Computed values

| Formula | Symmetry | Case | observed | Theory | Remark | Result |
|---|---|---|---|---|---|---|
| cesium sodium indium silicide (CsNaIn$_{2}$Si$_{2}$) | P4mm, No. 99 | - | - | r2SCAN+SOC | - | density of electronic states g(E) within roughly 0.2 eV on either side of the Fermi level 0.157 states/eV per atom |
| KNO$_{3}$-III | - | - | - | DFT-PBEsol | - | lowest optical phonon frequency at Γ (imaginary shown as negative) 85.82 cm^-1 |
| LaYTl2Te2S2 | P2/m | - | - | DFT (LDA) | doubtful: it includes the strain energy of another functional's geometry | enthalpy of formation -1.19 eV/atom |
| Mg$_{2}$Hg$_{2}$Se$_{3}$S | Pm, No. 6 | - | - | DFT-HSE06 | - | theoretical electronic band gap 1.46 eV |
| barium molybdenum ruthenium arsenide (BaMoRuAs$_{2}$) | I-4m2, No. 119 | - | - | DFT-PBEsol | - | cell volume per atom 21.3 Å^3/atom |
| CsRbHOCl | P1, No. 1 | +1.5% (001) biaxial strain, out-of-plane dimension fixed | - | DFT-HSE06 | - | theoretical minimum direct band gap 4.663 eV |
| intermetallic WRu$_{3}$ | P6$_{3}$/mmc, No. 194 | - | - | r2SCAN+rVV10 | - | density of electronic states g(E) within roughly 0.2 eV on either side of the Fermi level 1.013 states/eV per atom |
| CoAsO4 | C2/m | +1.2% biaxial strain in the (100) plane | - | HISS | - | theoretical minimum direct band gap 5.358 eV |
| Cu$_{2}$MgSiS$_{4}$ | I-42m, No. 121 | - | Cu2MgSiS4 (Pmn21): volume 18.83 Å³/atom (293 K, diffraction) | PET-OMAD-S (machine-learned potential) | - | cell volume per atom 18.2 Å^3/atom |
| iron palladium carbide (Fe$_{3}$PdC) | Pm-3m, No. 221 | - | - | DFT-PBEsol | - | lowest optical phonon frequency at Γ (imaginary shown as negative) 126.4 cm^-1 |
| CSe2 | Pa-3 | - | - | r2SCAN+D3(BJ) | - | theoretical minimum direct band gap 2.757 eV |
| platinum aluminum silicide (Pt$_{5}$AlSi) | P4/mmm, No. 123 | - | - | DFT-HSE06 | - | enthalpy of formation -0.87 eV/atom |
| ordered Cd$_{0.4}$Zn$_{0.6}$Te | I-4m2, No. 119 | - | - | DFT-r2SCAN | without LO-TO splitting | highest optical phonon frequency at Γ 190 cm^-1 |
| intermetallic SrAg$_{5}$ | P6/mmm, No. 191 | (11-20) in-plane biaxial strain of +3% | - | DFT (LDA) | - | density of electronic states g(E) within roughly 0.2 eV on either side of the Fermi level 0.389 states/eV per atom; mean in-plane stress σ$_{∥}$ (positive = tensile) 4.309 GPa |
| NbW$_{2}$S$_{4}$Te$_{2}$ | Cm, No. 8 | under 1.5 GPa | - | HSE06+D3(BJ) | - | theoretical electronic band gap 0.00 eV |
| ordered Ge$_{0.5}$Sn$_{0.5}$ | Pmna, No. 53 | - | - | DFT-r2SCAN | metallic, and in good metals electrons carry most of the heat; the lattice part leaves out scattering by electrons, so may be too high | lowest optical phonon frequency at Γ (imaginary shown as negative) 38.58 cm^-1; orientation-averaged phonon thermal conductivity at 300 K 14.00 W/(m·K); Tr(κ$_{L}$)/3 at 300 K with zero isotopic mass variance 14.84 W/(m·K) |